Calculated properties

Calculations on NbO-type ReN with r2SCAN yield a compression modulus of 397 GPa.
Calculations on ordered MgW0.5Mo2.5S4 (P1, triclinic) with r2SCAN+rVV10 yield a compression modulus of 99 GPa.
Calculations on CaIr (I41/amd, tetragonal) with r2SCAN yield a compression modulus of 88 GPa.
With r2SCAN, we obtain for K3Ca12Bi4Se3Br9 (Pm-3n, cubic) a compression modulus of 30 GPa.
With r2SCAN, we obtain for Sr11EuBi12Cu12S36 (Pm) a compression modulus of 51 GPa.
Calculations on Ti2NS2 (P-3m1) with r2SCAN yield a compression modulus of 54 GPa.
With r2SCAN+rVV10, we obtain for BaTa2S4 (Pbcm) a compression modulus of 87 GPa.
With r2SCAN, we obtain for RbFe12Co14Ga4 (P4/mmm, tetragonal) a compression modulus of 97 GPa.
With r2SCAN, we obtain for LaFeGe2 (P-1, triclinic) a compression modulus of 85 GPa.
Calculations on SmYGe2 (Pmn21) with r2SCAN yield a compression modulus of 84 GPa.
With r2SCAN+rVV10, we obtain for Cs3Ga2AlTe6 (I-4m2, tetragonal) a compression modulus of 29 GPa.
Calculations on PbSn3O8 (P2/m, monoclinic) with r2SCAN+rVV10 yield a compression modulus of 194 GPa.
With r2SCAN, we obtain for Pd5B (P21/c) a compression modulus of 173 GPa.
Calculations on Ca3Fe2Te2O12 (I41/acd) with r2SCAN yield a compression modulus of 89 GPa.
Calculations on BaMoO4 (Pna21, orthorhombic) with r2SCAN+U yield a compression modulus of 51 GPa. In experiments on BaMoO4 (scheelite, I41/a), the bulk modulus is 56 GPa (high-pressure synchrotron powder X-ray diffraction).
Calculations on In2TeSe5 (R3m) with r2SCAN+rVV10 yield a compression modulus of 32 GPa.